Simulation summary

1. CoN (F-43m): DFT (r2SCAN) maximum local moment m_max 1.12 μB, saturation magnetization 0.00 T, abs((N_↑ − N_↓)/(N_↑ + N_↓)) at EF 0.00 %, min(E_non-FM) − EFM -37 meV per magnetic atom
2. Nb4V2B6C3 (C2/m): DFT (r2SCAN) maximum local moment m_max 0.79 μB, saturation magnetization 0.00 T, abs((N_↑ − N_↓)/(N_↑ + N_↓)) at EF 0.00 %, min(E_non-FM) − EFM -26.7 meV per magnetic atom
3. perovskite MnVO3: DFT (r2SCAN) (remark: the magnetic order is undecided) maximum local moment m_max 4.01 μB, saturation magnetization 1.43 T, abs((N_↑ − N_↓)/(N_↑ + N_↓)) at EF 100 %, min(E_non-FM) − EFM 1 meV per magnetic atom
4. 3R-LiTiS2 (R-3m): DFT (r2SCAN) maximum local moment m_max 0.76 μB, saturation magnetization 0.00 T, abs((N_↑ − N_↓)/(N_↑ + N_↓)) at EF 0.00 %, min(E_non-FM) − EFM -4 meV per magnetic atom
5. orthorhombic GdYAl2O6 (Pmn21, orthorhombic): DFT (r2SCAN) (remark: the magnetic order is undecided) maximum local moment m_max 6.86 μB, saturation magnetization 0.79 T, min(E_non-FM) − EFM 0.0 meV per magnetic atom
6. hexagonal TiPtGa (P63/mmc, hexagonal): DFT (r2SCAN) maximum local moment m_max 0.45 μB, saturation magnetization 0.00 T, abs((N_↑ − N_↓)/(N_↑ + N_↓)) at EF 0.00 %, min(E_non-FM) − EFM -5.2 meV per magnetic atom
7. triclinic Cu3Mo2O9 (P-1, triclinic): r2SCAN+U maximum local moment m_max 0.71 μB, saturation magnetization 0.00 T, min(E_non-FM) − EFM -9 meV per magnetic atom; vs experiment: Cu3Mo2O9 (monoclinic P2_1/m, P21/m): ordered moment 0.74 μB (for Cu, 1.6 K, neutron powder diffraction)
8. monoclinic Sr3LaAgMn2O9 (Cc, monoclinic): r2SCAN+U (remark: the magnetic order is undecided) maximum local moment m_max 2.88 μB, saturation magnetization 0.19 T, abs((N_↑ − N_↓)/(N_↑ + N_↓)) at EF 39 %, min(E_non-FM) − EFM -6 meV per magnetic atom
9. hexagonal NbWC2 (P-6m2, hexagonal): DFT (r2SCAN) (remark: the magnetic order is undecided) maximum local moment m_max 0.14 μB, saturation magnetization 0.10 T, abs((N_↑ − N_↓)/(N_↑ + N_↓)) at EF 4 %, min(E_non-FM) − EFM 2 meV per magnetic atom
10. tetragonal manganese niobate (P42/mnm, tetragonal): r2SCAN+U maximum local moment m_max 4.16 μB, saturation magnetization 0.00 T, min(E_non-FM) − EFM -7 meV per magnetic atom
11. triclinic Ca4CrRhV2O12 (P-1, triclinic): r2SCAN+U maximum local moment m_max 2.31 μB, saturation magnetization 0.00 T, min(E_non-FM) − EFM -13 meV per magnetic atom
12. cubic LiRu2O4 (Fd-3m, cubic): DFT (r2SCAN) maximum local moment m_max 0.99 μB, saturation magnetization 0.47 T, min(E_non-FM) − EFM 6 meV per magnetic atom
13. cubic La3Ga3Cr2O12 (Ia-3d, cubic): r2SCAN+U maximum local moment m_max 2.48 μB, saturation magnetization 0.00 T, min(E_non-FM) − EFM -1 meV per magnetic atom
14. tetragonal LiCu2AlS4 (I-4, tetragonal): DFT (r2SCAN) (remark: the magnetic order is undecided) maximum local moment m_max 0.25 μB, saturation magnetization 0.09 T, abs((N_↑ − N_↓)/(N_↑ + N_↓)) at EF 1 %, min(E_non-FM) − EFM 0.0 meV per magnetic atom
15. tetragonal LiMg3Zr4N8 (P-4m2, tetragonal): DFT (r2SCAN) maximum local moment m_max 0.23 μB, saturation magnetization 0.05 T, abs((N_↑ − N_↓)/(N_↑ + N_↓)) at EF 55 %, min(E_non-FM) − EFM 6 meV per magnetic atom
16. cubic Cs3KSn (I-43m, cubic): DFT (r2SCAN) (remark: the magnetic order is undecided) maximum local moment m_max 0.03 μB, saturation magnetization 0.01 T, abs((N_↑ − N_↓)/(N_↑ + N_↓)) at EF 27 %
17. rhombohedral LiBa4CrRe2O12 (R-3m, rhombohedral): r2SCAN+U maximum local moment m_max 2.32 μB, saturation magnetization 0.04 T, abs((N_↑ − N_↓)/(N_↑ + N_↓)) at EF 100 %, min(E_non-FM) − EFM 18 meV per magnetic atom
18. hexagonal Sc7Al (P-6m2, hexagonal): DFT (r2SCAN) maximum local moment m_max 0.33 μB, saturation magnetization 0.19 T, abs((N_↑ − N_↓)/(N_↑ + N_↓)) at EF 3 %, min(E_non-FM) − EFM 10 meV per magnetic atom
19. Ba3Ag (Pnma): DFT (r2SCAN) (remark: the magnetic order is undecided) maximum local moment m_max 0.08 μB, saturation magnetization 0.05 T, abs((N_↑ − N_↓)/(N_↑ + N_↓)) at EF 20 %
20. rhombohedral SrMn(CO3)2 (R-3c, rhombohedral): r2SCAN+U maximum local moment m_max 4.29 μB, saturation magnetization 0.00 T, min(E_non-FM) − EFM -4 meV per magnetic atom
21. orthorhombic nickel germanate (Pnma, orthorhombic): r2SCAN+U maximum local moment m_max 1.71 μB, saturation magnetization 0.00 T, min(E_non-FM) − EFM -10 meV per magnetic atom; vs experiment: Ni2GeO4 (spinel, Fd-3m): ordered moment 2.2 μB (for Ni, neutron diffraction)
22. rhombohedral Li3CrF6 (R3, rhombohedral): hybrid DFT (HSE06) maximum local moment m_max 2.43 μB, saturation magnetization 0.35 T, min(E_non-FM) − EFM 0.0 meV per magnetic atom
23. Th2VN3 (Immm): DFT (r2SCAN) maximum local moment m_max 1.25 μB, saturation magnetization 0.00 T, abs((N_↑ − N_↓)/(N_↑ + N_↓)) at EF 0.00 %, min(E_non-FM) − EFM -84 meV per magnetic atom
24. orthorhombic Mn2Ti3SnO12 (Cmm2, orthorhombic): r2SCANh maximum local moment m_max 2.56 μB, saturation magnetization 0.00 T, min(E_non-FM) − EFM -2 meV per magnetic atom
25. FeCoNi2 (I4/mmm): DFT (r2SCAN) maximum local moment m_max 3.01 μB, saturation magnetization 1.61 T, abs((N_↑ − N_↓)/(N_↑ + N_↓)) at EF 53 %, min(E_non-FM) − EFM 123 meV per magnetic atom
26. NbMoO2F6 (C2): r2SCAN+U+rVV10 maximum local moment m_max 0.43 μB, saturation magnetization 0.00 T, min(E_non-FM) − EFM -1 meV per magnetic atom
27. rhombohedral WSi12P6 (R-3, rhombohedral): DFT (r2SCAN) maximum local moment m_max 0.36 μB, saturation magnetization 0.01 T, abs((N_↑ − N_↓)/(N_↑ + N_↓)) at EF 38 %, min(E_non-FM) − EFM 5 meV per magnetic atom
28. rhombohedral Bi2FeInO6 (R3, rhombohedral): r2SCAN+U maximum local moment m_max 3.96 μB, saturation magnetization 0.00 T, min(E_non-FM) − EFM -14 meV per magnetic atom
29. tetragonal V5MoSi2 (P-4m2, tetragonal): DFT (r2SCAN) (remark: the magnetic order is undecided) maximum local moment m_max 0.13 μB, saturation magnetization 0.07 T, abs((N_↑ − N_↓)/(N_↑ + N_↓)) at EF 32 %, min(E_non-FM) − EFM 1 meV per magnetic atom
30. orthorhombic CaMgMn2O4 (Cmmm, orthorhombic): DFT (r2SCAN) maximum local moment m_max 4.18 μB, saturation magnetization 0.00 T, min(E_non-FM) − EFM -88 meV per magnetic atom
31. tetragonal Sc3FeCo8Al4 (I4/mmm, tetragonal): DFT (PBEsol) maximum local moment m_max 2.63 μB, saturation magnetization 0.29 T, abs((N_↑ − N_↓)/(N_↑ + N_↓)) at EF 96 %, min(E_non-FM) − EFM 59 meV per magnetic atom
32. trigonal CoMn2N3 (P-3m1, trigonal): DFT (r2SCAN) (remark: the magnetic order is undecided) maximum local moment m_max 3.19 μB, saturation magnetization 0.00 T, abs((N_↑ − N_↓)/(N_↑ + N_↓)) at EF 0.00 %